Crystal & Symmetry & System & Theory & Calculated smallest direct gap [eV] & expt. \\
\hline
monoclinic aluminum orthoniobate & P2/c & - & HSE06 & 4.908 & - \\
tetragonal ordered Sc$_{0.5}$Al$_{0.5}$N & I4$_{1}$/amd & external pressure of 12 GPa & HSE06 & 2.153 & - \\
trigonal K$_{3}$ClBr$_{2}$ & P-3m1 & external pressure of 0.5 GPa & DD-RSH-CAM & 8.012 & - \\
ScBiO4 & C2/c & - & MS2 & 1.465 & - \\
triclinic In$_{2}$SnS$_{5}$ & P1 & same cell size and shape as In$_{2}$SnSe$_{5}$ & HSE06 & 2.415 & - \\
CaWO4 & I41/a & - & MS2 & 4.514 & - \\
tetragonal CdInAlSe$_{4}$ & I-4 & same cell size and shape as MgInAlSe$_{4}$ & RS-DDH & 2.531 & - \\
orthorhombic TiGeSi$_{2}$O$_{8}$ & Immm & biaxially strained by +0.8% in the (001) plane & HSE06 & 3.497 & - \\
monoclinic calcium scandium oxide & P2$_{1}$/m & - & HSE06 & 5.672 & - \\
cotunnite-type plumbous bromide & Pnma & external pressure of 6 GPa & DD-r2SCANH & 4.463 & PbBr2 (Pnma) at ambient pressure: optical gap 3.93 eV (8 K, two-photon excitation spectroscopy) \\
Ba2SeH2 & P-3m1 & at 8 GPa & HSE06 & 2.819 & - \\
tetragonal Cs$_{2}$TiBr$_{4}$Cl$_{2}$ & I4/mmm & - & mTASK & 2.510 & - \\
tetragonal KMg$_{4}$Sb$_{3}$ & P4/mmm & external pressure of 2 GPa & HISS+SOC & 1.433 & - \\
tetragonal ordered InP$_{0.4}$As$_{0.4}$Sb$_{0.2}$ & I-4m2 & - & HSE06 & 0.498 & - \\
tetragonal PbSbO$_{2}$I & I4mm & - & evGW0@r2SCAN & 2.882 & PbSbO2I (alloy, I4/mmm): band gap 2.48 eV (UV/Vis diffuse reflectance) \\
cubic LiYAuGa & F-43m & - & MS-B86bl & 1.231 & - \\
L-Mg$_{2}$NF & - & biaxially strained by +1% in the (110) plane & HSE06@PBE & 3.490 & - \\
monoclinic bismuth selenide iodide & C2/m & - & RS-DDH & 2.044 & BiSeI (Pnma): smallest direct gap 1.39 eV (film, room-temperature photoluminescence peak) \\
rhombohedral LiGeNO & R3m & - & HSE06 & 4.118 & - \\
tetragonal Cs$_{2}$GeCl$_{2}$Br$_{2}$ & I4/mmm & - & HSE06 & 2.279 & - \\
hexagonal triiodoborane & P6$_{3}$/m & external pressure of 6 GPa & HSE06+D3 & 2.829 & - \\
trigonal Sr$_{2}$H$_{2}$O$_{2}$ClBr & P3m1 & - & HSE06 & 5.749 & - \\
rhombohedral ordered Sr$_{1.5}$Ca$_{0.5}$NBr & R-3m & - & HSE06 & 2.183 & - \\
orthorhombic strontium zirconium trioxide & Pnma & shear strain of +6.75% between the [010] and [100] directions & HISS & 5.973 & - \\